| formula | space group | system | theory | result | measured |
|---|---|---|---|---|---|
| InCrBr3 | P21/c | - | rev-vdW-DF2 | V/N 28.2 Å³ per atom | - |
| cubic perovskite BaTiO₃ | - | - | GW (G₀W₀@PBEsol) | theoretical band gap 3.08 eV | band gap 3.41 eV (thermal gap from high-temperature equilibrium conductivity (above 600 C), conductivity minimum vs PO2) |
| InGaO₃ | R32, No. 155 | - | PBEsol | theoretical minimum vertical band gap 1.592 eV | InGaO3 (β-Ga2O3 type, C2/m): band gap 3.3 eV (approximate) |
| KAlSiO4 | P31c | -2% biaxial strain in the (0001) plane | GLLB-SC | theoretical minimum vertical band gap 8.777 eV | - |
| Ni₃Pd | Fm3̄m, No. 225 | - | SevenNet-l3i5 (machine-learned potential) | formation energy 0.09 eV atom⁻¹ | - |
| HfWN2 | P-6m2 | +2.4% uniaxial strain along [0001] | PBEsol | V/N 11.0 Å³ per atom | - |
| Y2GeSiO7 | Cm | - | PBE | crystal density 4.245 g/cm^3; mean nearest-neighbour (NN) spacing 1.795 Å; lattice parameter along the a axis 6.981 Å; b lattice parameter 9.151 Å; c-axis length 4.894 Å; angle between the a and c axes of the conventional cell 102.2 deg | - |
| zinc-blende AlAs | F-43m | +3% uniaxial strain along [001] | PBE | V/N 23.8 Å³ per atom | unstrained AlAs (F-43m): volume 22.67 Å³/atom (diffraction) |